GLLB-SC run on Ge6 Si5 Sn1 (space group #6) (remark: doubtful) finished: m_e* = 0.28 m₀
PBEsol run on Br6 Cs3 Lu1 (space group #225), at p = 1.5 GPa finished: atomic volume = 40.4 Å³/atom
PBEsol run on Ca3Mn2O7 (space group Cmcm), -3.6% biaxial strain in the (001) plane (remark: doubtful: the gap is so narrow that the bands may be inverted) finished: orientationally averaged effective hole mass (harmonic average) = 2.284 m₀
Tersoff (force field) run on ordered Ge₀.₂₅Si₀.₇₅ (space group #156) finished: atomic volume = 20.6 Å³/atom
PBE+D3 run on zinc-blende aluminium phosphide (space group #216) (remark: without LO-TO splitting) finished: maximum zone-center phonon frequency (no LO-TO splitting) = 436 cm⁻¹; vs expt.: zone-centre TO phonon = 54.5 meV (zincblende)
rev-vdW-DF2 run on SnGeSe2 (space group Pmc21), +1.5% biaxial strain in the (001) plane finished: orientationally averaged effective hole mass (harmonic average) = 0.428 m₀, strain energy = 2.675 meV per atom, avg. in-plane stress (+ = tension) = 1.149 GPa
PBE run on HfO₂ (hafnium dioxide) (space group #61), +2.4% equibiaxial strain in (001) finished: atomic volume = 12.0 Å³/atom; vs expt.: unstrained HfO2 (Pbca): volume = 11.04 Å³/atom (diffraction)
SevenNet-0 (machine-learned potential) run on ordered MgTe₀.₂₅Se₀.₇₅ (space group #160), -2% equibiaxial strain in (0001) finished: strain energy = 6.223 meV per atom, avg. in-plane stress (+ = tension) = -1.825 GPa
rev-vdW-DF2 run on Ga1 Ge2 Sc1 Te5 (space group #156) finished: cell parameter a = 4.102 Å, lattice parameter c = 17.27 Å, density = 5.924 g cm⁻³, mean nearest-neighbor separation = 2.840 Å
LDA run on litharge (lead monoxide), +0.75% equibiaxial strain in (001) finished: strain energy = 0.901 meV per atom, avg. in-plane stress (+ = tension) = 1.016 GPa
r²SCAN run on trirutile Ta₂VO₆ finished: largest on-site spin moment = 2.500 μ_B
PBEsol run on Ca2ZrSnO6 (space group P4/mmm) finished: density = 4.779 g cm⁻³, mean nearest-neighbor separation = 2.185 Å, cell parameter a = 4.075 Å, lattice parameter c = 8.080 Å, mean distance d_avg of the 12 nearest atoms from the Ca site = 2.873 Å
vdW-DF-cx run on Ba1 Li2 O7 Ta2 (space group #139), -1.5% [110] uniaxial strain finished: m_e* = 0.41 m₀
PBE run on cubic perovskite cesium lead trifluoride (remark: doubtful) finished: lowest ω_opt(Γ) (< 0 if imaginary) = -48.88 cm⁻¹
CHGNet 0.3.0 (machine-learned potential) run on ordered CdS₀.₇₅Te₀.₂₅ (space group #8), at p = 4 GPa finished: atomic volume = 26.4 Å³/atom
PET-OMat-S (machine-learned potential) run on Ge1 Zn5 (space group #155), +1.5% equibiaxial strain in (0001) (remark: doubtful: it relaxed to a cell whose proportions differ from the given one's by over 8%) finished: atomic volume = 16.5 Å³/atom
MACE-MPA-0+D3(BJ) (machine-learned potential) run on InAlO3 (space group P63/mmc) finished: lowest ω_opt(Γ) (< 0 if imaginary) = 92.55 cm⁻¹
PBE run on Li3 O12 Ta1 Te4 (space group #1), -2.25% equibiaxial strain in (001), other strain components zero finished: m_e* = 1.34 m₀
r²SCAN run on ordered Hf₀.₂₅Zr₀.₅Ti₀.₂₅O₂ (space group #115) (remark: doubtful: it includes the strain energy of another functional's geometry) finished: heat of formation = -3.63 eV atom⁻¹
r²SCAN run on Pd1 Pt1 Si2 (space group #26) finished: cell parameter a = 3.543 Å, b lattice parameter = 6.048 Å, lattice parameter c = 5.582 Å, density = 9.931 g cm⁻³, mean nearest-neighbor separation = 2.428 Å, min. Si–1NN distance = 2.408 Å
vdW-DF-cx run on Be5 Zn1 (space group #191) finished: heat of formation = 0.13 eV atom⁻¹
SevenNet-l3i5 (machine-learned potential) run on B2 ruthenium monoaluminide (space group #221) finished: isotropic shear modulus μ (Hill approximation) = 64.59 GPa, Hill Young's modulus E_H = 175.6 GPa, elastic stiffness c11 = 329.3 GPa, elastic stiffness c12 = 147.6 GPa, elastic stiffness c44 = 51.27 GPa, isotropic Poisson ratio (VRH) = 0.359; vs expt.: shear modulus = 106 GPa (polycrystal, experimental column of Table 8), Young's modulus = 267 GPa (B2), Poisson's ratio = 0.28 (polycrystal, experimental column of Table 8)
PBE+D3(BJ) run on Bi1 S2 Se2 V1 (space group #156) finished: calculated band gap E_g = 0.00 eV
PET-OMAD-S (machine-learned potential) run on LaC₂ (lanthanum carbide) (space group #139), constrained to the YC₂ lattice (remark: without LO-TO splitting) finished: maximum zone-center phonon frequency (no LO-TO splitting) = 1701 cm⁻¹
PBE0@PBE run on CaHBr (calcium hydride bromide), ultrathin sheet finished: calculated band gap E_g = 6.23 eV
PBEsol run on rock-salt zirconium mononitride, uniaxially strained by +3% along [111], zero transverse strain finished: average DOS within approximately ±0.2 eV of the Fermi level = 0.334 states/eV per atom, Fermi velocity averaged over the Fermi surface = 9.902 10⁵ m/s, strain energy = 13.89 meV per atom, uniaxial normal stress (compression negative) = 12.38 GPa
SCAN run on h-BN (space group P63/mmc), -0.8% uniaxial strain along [11-20] finished: m_e* = 0.53 m₀
PBE+D3(BJ) run on LiOH (anhydrous lithium hydroxide) (space group #129), -1% equibiaxial strain in (001) finished: atomic volume = 8.2 Å³/atom; vs expt.: unstrained LiOH (P4/nmm): volume = 9.08 Å³/atom (diffraction)
PBE+U run on Ba3 Mn1 O7 Ta1 (space group #41) finished: largest on-site spin moment = 3.940 μ_B
PBE run on Nb1 O4 Ti1 (space group #4), constrained to the YNbO₄ lattice finished: average DOS within approximately ±0.4 eV of the Fermi level = 0.500 states/eV per atom
LDA run on Ag1 Cu1 O1 (space group #67), +3.6% [001] uniaxial strain (remark: doubtful: it relaxed to a cell whose proportions differ from the given one's by over 8%) finished: strain energy = 0.447 meV per atom, uniaxial normal stress (compression negative) = 0.287 GPa
revPBE+D3(BJ) run on Bi₂Se₃ (bismuth triselenide) (space group #15) (remark: doubtful: it includes the strain energy of another functional's geometry) finished: E − E(R3̄m) = 87.01 meV per atom